DFT results

Formula	Space group	System	observed	Functional	Remark	Result
zinc-blende GaSb	F-43m	-	formation enthalpy -43.9 kJ/mol (298 K)	DFT-r2SCAN	-	formation energy per atom -0.23 eV per atom
Li2Ag2Sn2Sb3As	Fmm2	-	-	DFT-r2SCAN	doubtful: it includes the strain energy of another functional's geometry	formation energy per atom -0.19 eV per atom
Hf₂Ta₃C₅	Immm	-	-	PET-MAD-S 1.6 (machine-learned potential)	-	formation energy per atom -0.91 eV per atom
FeCo₂Ni₄	R-3m	-	-	DFT-PBEsol	-	cell parameter a 2.452 Å; c-axis lattice parameter 42.33 Å; density ρ 9.235 g/cc; average nearest-neighbor distance 2.445 Å; shortest interatomic distance 2.440 Å
ordered In₀.₅Ga₀.₅Se	P6₃mc	2D sheet, 1 layer	-	HSE06@PBE	doubtful	ionization energy 6.51 eV
CdHfCl₆	R3	2D sheet, 1 layer	-	DFT-PBE	-	ionization energy 8.02 eV
(0001)-oriented Li₂AgGe surface	R-3m	14.4 Å film	-	DFT-r2SCAN	-	WF 2.69 eV
TlInBi2	Pmma	-	-	revPBE	doubtful	near-Fermi-level density of states (DOS, window half-width ≈ 0.2 eV) 0.422 states/eV per atom
ordered Sn₀.₅Si₀.₅O₂	C2	-	-	SevenNet-0 (machine-learned potential)	-	polycrystalline shear modulus in the Voigt-Reuss-Hill approximation 17.02 GPa; modulus of elasticity (Hill average) 42.25 GPa; Poisson's ratio (Hill) 0.241; polycrystalline longitudinal sound velocity 3.972 km/s; polycrystalline shear wave velocity 2.319 km/s; elastic-constant Debye temperature TD 289.9 K
(11-20)-oriented WC-type niobium(III) nitride surface	P-6m2	8.8 Å film	bulk NbN (phase not stated): band gap 0 eV (a metal, no gap)	AM05	-	computed band gap Eg 0.00 eV
BaAu2O4	I41/a	neutral Ba vacancy, 28-atom cell	-	PBE+D3	-	computed largest gap near EF 1.525 eV; computed energy separation between the highest filled and lowest empty states 0.000 eV
ZrSnSSe3	Cm	sheet, 1 layer	-	HSE06@PBE	-	ionization energy 6.45 eV
(1 1 0)-oriented zincblende Si₀.₅Ge₀.₅ surface	-	7.9 Å film, hydrogen-capped	-	DFT-PBE	-	CBM depth below vacuum 3.26 eV
ordered Cd₀.₅Hg₀.₅Te	P-4m2	-	-	Stillinger-Weber (force field)	-	compression modulus 42 GPa
(11-20)-oriented rhombohedral tetraaluminium tricarbide surface	R-3m	6.7 Å film	-	DFT-HSE06	-	computed smallest direct gap 2.511 eV
In₂Al₃GaN₆	P1	-	-	DFT-PBEsol	-	HV (empirical estimate) 13.92 GPa; polycrystalline longitudinal sound velocity 7.491 km/s; polycrystalline shear wave velocity 4.158 km/s; elastic-constant Debye temperature TD 601.4 K
ordered InTe₀.₅Se₀.₅	R3m	2D sheet, 2 layers	-	PBE+D3	doubtful	CBM depth below vacuum 4.73 eV
YSc4N5	R-3m	C substituting for N (site 1 of 3), 1 in 15	-	HSE03	-	computed largest gap near EF 0.295 eV; computed energy separation between the highest filled and lowest empty states 0.000 eV
Bi₄O₄TeSe	Cmmm	-	-	PW91	doubtful: the gap is so narrow that the bands may be crossed or inverted	computed band gap Eg 0.11 eV
Si9Ge3N16	P1	neutral Ge-on-Si antisite (site 9 of 9), 28-atom cell, from the pure elements	-	DFT-PBE	-	energy of formation 2.55 eV
ordered AlSe₀.₅S₀.₅	P-6m2	nitrogen substituting for sulfur, 1 in 8	-	PET-OMat-S+D3(BJ) (machine-learned potential)	-	substitution energy 1.35 eV
ordered W₀.₅Mo₀.₅SeTe	P3m1	neutral antisite tellurium on the tungsten sublattice, 24-atom cell, from the pure elements	-	PET-OMat-S (machine-learned potential)	doubtful: it includes the strain energy of another functional's geometry	energy of formation 3.71 eV
beta-hafnium nitride bromide	R-3m	-	a = 3.61, c = 29.294 Å (single crystal, single-crystal X-ray diffraction)	PBE+D3(BJ)	-	cell parameter a 3.599 Å; c-axis lattice parameter 29.23 Å; density ρ 8.277 g/cc; average nearest-neighbor distance 2.370 Å; average interlayer spacing 9.745 Å
(0 1 0)-oriented GeSi₂N₄ surface	P2₁/m	6.0 Å film	-	DFT-PBEsol	-	average nearest-neighbor distance 1.692 Å; separation of the film's two opposite outermost atomic planes 4.950 Å; shortest interatomic distance 1.614 Å
dibismuth tritelluride (Bi₂Te₃)	-	2D sheet	-	DFT-HSE06	-	computed band gap Eg 1.40 eV
NbMoCN	P3m1	-	-	DFT-PBE	-	computed band gap Eg 0.00 eV
(1 0 0)-oriented NbNi₃ surface	Pmmn	4.2 Å film	-	DFT-r2SCAN	-	average nearest-neighbor distance 2.429 Å; separation of the film's two opposite outermost atomic planes 2.082 Å; shortest interatomic distance 2.409 Å
SrAg2Si2	I4/mmm	(100) surface, 8.8 Å film	-	vdW-DF-C09	doubtful	near-Fermi-level density of states (DOS, window half-width ≈ 0.2 eV) 0.403 states/eV per atom
GaAl₅P₃As₃	P3m1	neutral antisite gallium on the aluminum sublattice (site 3 of 5), 48-atom cell, from the pure elements	-	DFT-r2SCAN	-	energy of formation 0.38 eV
Hf₂TiSe₆	C2/m	neutral selenium self-interstitial, 27-atom cell, from the pure elements	-	SevenNet-0 (machine-learned potential)	doubtful: it includes the strain energy of another functional's geometry	energy of formation 1.40 eV
ordered AlAs₀.₁₂₅P₀.₈₇₅	P3m1	-	-	PBE+D3(BJ)	doubtful: it includes the strain energy of another functional's geometry	enthalpy of mixing ΔH_mix from the P63mc end members AlAs and AlP 2.760 meV atom⁻¹
silver diphosphide (AgP₂)	P2₁/c	(0 0 1) slab, 10.7 Å film	-	PBE+D3	-	E_surf 1.31 J/m²